Computed values

Q: What does DFT (r2SCAN) give for HfO2 (hafnium dioxide) (P4_2/nmc, No. 137) (remark: without LO-TO splitting)?
A: The maximum zone-center phonon frequency (no LO-TO splitting) is 687 1/cm.
Measurements on HfO2 (P21/c) find a highest zone-centre phonon of 773 cm⁻¹ (Raman scattering).

Q: What does revPBE give for InAlSb2 (R3m) (remark: doubtful: it includes the strain energy of another functional's geometry)?
A: The formation energy is -0.16 eV per atom.

Task: estimate the r2SCAN+D4 result for LaAu3SiAl (P2/m, No. 10) (-3% uniaxial strain parallel to [100]).
Answer: DOS near E_F (about ±0.2 eV) 0.354 states/eV per atom

Q: What does DFT (PBE) give for CuCoAl2 (P4/mmm)?
A: The lowest q = 0 optical phonon frequency ν_opt (minus sign if imaginary) is 149.5 1/cm.